Calculated properties

## (10-10) wurtzite aluminum nitride surface, 13.5 Å film
LDA results
remark: doubtful: it includes the strain energy of another functional's geometry
surface energy γ: 2.63 J/m^2

## (110) AlGaN$_{2}$ surface (P4/mmm), 8.3 Å film
SevenNet-0+D3(BJ) (machine-learned potential) results
surface energy γ: 1.28 J/m^2

## (110) platinum surface (Fm-3m), 12.5 Å film
MACE-MPA-0 (machine-learned potential) results
surface energy γ: 2.07 J/m^2
expt.: Pt (Fm-3m): mean surface energy = 2.49 J/m² (by extrapolating the liquid's surface tension to 0 K)

## (010) C54-titanium disilicide surface, 8.1 Å film
LDA results
surface energy γ: 2.26 J/m^2

## β-Ga2Se3 (Cc), (010) surface, 18.0 Å film
PET-OMAD-S+D3(BJ) (machine-learned potential) results
surface energy γ: 0.63 J/m^2

## (001) Hf$_{3}$C$_{2}$N surface (Immm), 4.9 Å film
PET-OMAD-S (machine-learned potential) results
surface energy γ: 4.22 J/m^2

## (11-20) PtCoFe surface (P3m1), 5.3 Å film
CHGNet 0.3.0 (machine-learned potential) results
surface energy γ: 1.30 J/m^2

## (11-20) bismuth antimonide surface (R3m), 6.7 Å film
PET-OMAD-S (machine-learned potential) results
surface energy γ: 0.59 J/m^2

## (0001) alpha-quartz germanium dioxide surface (P3$_{2}$21), 11.4 Å film
PBE+D3(BJ) results
surface energy γ: 0.79 J/m^2

## (100) BiGaFeMn surface (Pmn2$_{1}$), 6.2 Å film
PBE results
remark: doubtful: it includes the strain energy of another functional's geometry
surface energy γ: 0.95 J/m^2

## (010) MoTiP$_{2}$ surface (Imm2), 9.8 Å film
SevenNet-l3i5 (machine-learned potential) results
surface energy γ: 2.05 J/m^2

## (11-20) AlGaNP surface (P3m1), 7.0 Å film
LDA results
remark: doubtful: it includes the strain energy of another functional's geometry
surface energy γ: 0.66 J/m^2

## (10-10) Sn$_{2}$CGe surface (P6$_{3}$mc), 13.5 Å film
PBE results
remark: doubtful: it includes the strain energy of another functional's geometry
surface energy γ: 0.36 J/m^2

## (0001) dhcp aluminum surface, 4.6 Å film
EAM (force field) results
surface energy γ: 0.85 J/m^2
expt.: Al (Fm-3m): mean surface energy = 1.14 J/m² (in ultra high vacuum or helium)

## (110) BiPb surface (P4/mmm), 7.3 Å film
PBEsol results
surface energy γ: 0.45 J/m^2

## (111) L12 FePd$_{3}$ surface (Pm-3m), 6.6 Å film
SevenNet-0 (machine-learned potential) results
surface energy γ: 1.45 J/m^2